Crystal & Space group & System & Theory & Remark & Result & measured \\
\hline
HfCaO$_{2}$S & P4/mmm & - & SevenNet-l3i5 (machine-learned potential) & without LO-TO splitting & top optical phonon 487 cm-1 & - \\
Ni$_{6}$FePt & Cmmm & - & r²SCAN & - & energy of formation -0.09 eV/atom & - \\
FeTaSe4 & P-6m2 & spins alternating (0001) planes & rVV10 & - & volume 21.4 Å³/atom & - \\
hexagonal gallium phosphide & - & - & PET-OMat-S (machine-learned potential) & - & elastic constant C44 39.48 GPa & - \\
In$_{3}$BN$_{4}$ & Pm & - & PBE & doubtful: it includes the strain energy of another functional's geometry & energy of formation 0.17 eV/atom & - \\
Li$_{3}$SbS$_{4}$ (lithium thioantimonate) & I-43m & - & PBEsol & - & volume 19.1 Å³/atom & - \\
ordered Mg$_{0.2}$Zn$_{0.8}$S & R3m & +1% equibiaxial strain in (0001) & PBE & - & lattice constant a 3.920 Å; lattice constant c 47.41 Å; density 3.522 g/cm³; mean distance to the nearest neighbour 2.371 Å; shortest distance from Mg to its first shell of neighbours 2.422 Å; longest distance from Mg to its first shell of neighbours 2.470 Å & - \\
RhSi & P21/c & -1.5% biaxial strain in the (100) plane & PET-OMAD-S (machine-learned potential) & - & volume 12.8 Å³/atom & unstrained RhSi (P21/c): volume 13.04 Å³/atom (diffraction) \\
InAl3O6 & R3 & +2.4% biaxial strain in the (0001) plane, other dimensions held & HSE06@PBE & - & calculated band gap 4.97 eV & - \\
Cs2TeI6 & Fm-3m & - & MACE-MPA-0 (machine-learned potential) & - & volume 49.6 Å³/atom & - \\
rock-salt SnP & Fm-3m & - & PET-MAD-S 1.6 (machine-learned potential) & - & longitudinal speed of sound in a polycrystal 4.667 km/s; transverse speed of sound in a polycrystal 2.643 km/s; elastic Debye temperature 315.3 K & - \\
TiO$_{2}$ (titanium dioxide) & P6$_{4}$22 & - & GFN1-xTB (tight binding) & - & hole mass (harmonic mean over directions) 2.618 m_e & TiO2 (anatase, I41/amd): hole mass 0.8 m_e \\
tetragonal tin monoxide & - & - & LDA & - & energy of formation -1.51 eV/atom & formation enthalpy -285.8 kJ/mol (298 K) \\
monoclinic zinc tungstate & - & under uniaxial strain of +1.5% in the [100] direction & PBEsol & - & volume 11.0 Å³/atom & unstrained ZnWO4 (P2/c): volume 11.03 Å³/atom (diffraction) \\
GeSiO4 & C2 & -4.5% uniaxial strain along [001] & HSE06@PBE & - & calculated smallest direct gap 6.217 eV & - \\
TiCd$_{2}$O$_{4}$ & Pbam & - & PBE & - & volume 12.3 Å³/atom & - \\
NbTiZr$_{2}$C$_{2}$Si$_{2}$ & Pmm2 & (010) plane strained biaxially by +1.6%, remaining dimensions unchanged & MACE-MPA-0 (machine-learned potential) & - & energy relative to the unstrained cell 6.336 meV/atom; mean in-plane stress, positive in tension 3.984 GPa & - \\
MoO$_{2}$ (molybdenum dioxide) & Fm-3m & - & WC & - & largest spin moment on one atom 1.514 μB & - \\
BiSbSTe2 & R3m & - & PBE+D3(BJ) & - & volume 29.5 Å³/atom & - \\
Te (tellurium) & Pm-3m & - & r²SCAN & - & volume 32.4 Å³/atom & Te (P3121): volume 33.99 Å³/atom (diffraction) \\
ordered Mg$_{0.5}$Zn$_{0.5}$Se & R3m & - & PBE & - & lowest optical phonon at the zone centre (negative if imaginary) 51.97 cm⁻¹ & - \\
B2 silver fluoride & - & - & PET-OMat-S (machine-learned potential) & - & volume 13.8 Å³/atom & AgF (Fm-3m): volume 14.89 Å³/atom (diffraction) \\
Pt$_{2}$Mg & Fd-3m & in the unit cell of NaPt$_{2}$ & PBEsol & doubtful & density of states within about 0.2 eV of the Fermi level 0.714 states/eV per atom & - \\
Ba$_{2}$SrF$_{6}$ & P-3m1 & sheared by +2.25% between the [0001] and [11-20] axes & MACE-MPA-0 (machine-learned potential) & - & energy relative to the unstrained cell 0.800 meV/atom; shear stress 0.582 GPa & - \\
TaV2MoO6 & R3 & +0.5% uniaxial strain along [0001] & PBEsol & - & density of states within about 0.2 eV of the Fermi level 0.404 states/eV per atom; spin polarisation near the Fermi level 75.16 %; largest spin moment on one atom 1.479 μB & - \\
Ti$_{2}$Zr$_{3}$HfN$_{6}$ & P-3m1 & under uniaxial strain of +3% in the [11-20] direction & PBEsol & - & mean transverse strain -0.761 % & - \\
Ca2SnGeF8 & P4mm & at 4 GPa & r²SCAN+rVV10 & - & lattice constant a 4.063 Å; lattice constant c 9.235 Å; density 4.612 g/cm³; mean distance to the nearest neighbour 2.137 Å; shortest distance from Sn to its first shell of neighbours 2.103 Å; longest distance from Sn to its first shell of neighbours 2.183 Å & - \\
ZnMgSeTe & P3m1 & - & r²SCAN & - & energy of formation -0.88 eV/atom & - \\
orthorhombic zirconium ruthenium phosphide & - & under uniaxial strain of +1% in the [001] direction & SCAN & - & calculated band gap 0.00 eV & unstrained ZrRuP (C37, Pnma): band gap 0 eV (a metal, no gap) \\
B2 ruthenium aluminide & Pm-3m & - & SevenNet-l3i5 (machine-learned potential) & without LO-TO splitting & top optical phonon 237 cm-1 & - \\
YSc5N6 & C2/m & - & PBE & - & lattice constant a 14.14 Å; lattice constant b 3.245 Å; lattice constant c 6.496 Å; density 4.552 g/cm³; mean distance to the nearest neighbour 2.237 Å; β of the conventional cell 103.3 ° & - \\
SnCsClI$_{2}$ & P4/mmm & - & PBE & - & mean electron mass 0.11 m_e & - \\